Calculated properties

Calculations on TiCoGa5 (space group P4/mmm) (pH: 7) with a Pourbaix diagram (r2SCAN, with tabulated energies of ions and oxides) yield a Gibbs free energy relative to the stable Pourbaix phases at 0 V and pH 7 of 1.37 eV/atom, an atomic fraction lost to dissolution or gas evolution at pH 7 and 0 V (excluding O and H) of 7 % and a V(O-containing solid products)/V(parent) at pH 7, E = 0 V of 1.7.

Calculations on W2Be3Si (space group P4332) (pH: 7) with a Pourbaix diagram (r2SCAN, with tabulated energies of ions and oxides) yield a Gibbs free energy relative to the stable Pourbaix phases at 0 V and pH 7 of 2.47 eV/atom, an atomic fraction lost to dissolution or gas evolution at pH 7 and 0 V (excluding O and H) of 33 % and a V(O-containing solid products)/V(parent) at pH 7, E = 0 V of 1.4.

With a Pourbaix diagram (r2SCAN, with tabulated energies of ions and oxides), we obtain for Nb2O5 (space group Pnma) (pH: 7) a Gibbs free energy relative to the stable Pourbaix phases at 0 V and pH 7 of 0.03 eV/atom, an atomic fraction lost to dissolution or gas evolution at pH 7 and 0 V (excluding O and H) of 0.00 % and a V(O-containing solid products)/V(parent) at pH 7, E = 0 V of 1.0.

With a Pourbaix diagram (r2SCAN+rVV10, with tabulated energies of ions and oxides), we obtain for FeBa2S4 (space group Pnma) (pH: 7) a Gibbs free energy relative to the stable Pourbaix phases at 0 V and pH 7 of 0.34 eV/atom, an atomic fraction lost to dissolution or gas evolution at pH 7 and 0 V (excluding O and H) of 100 % and a V(O-containing solid products)/V(parent) at pH 7, E = 0 V of 0.0.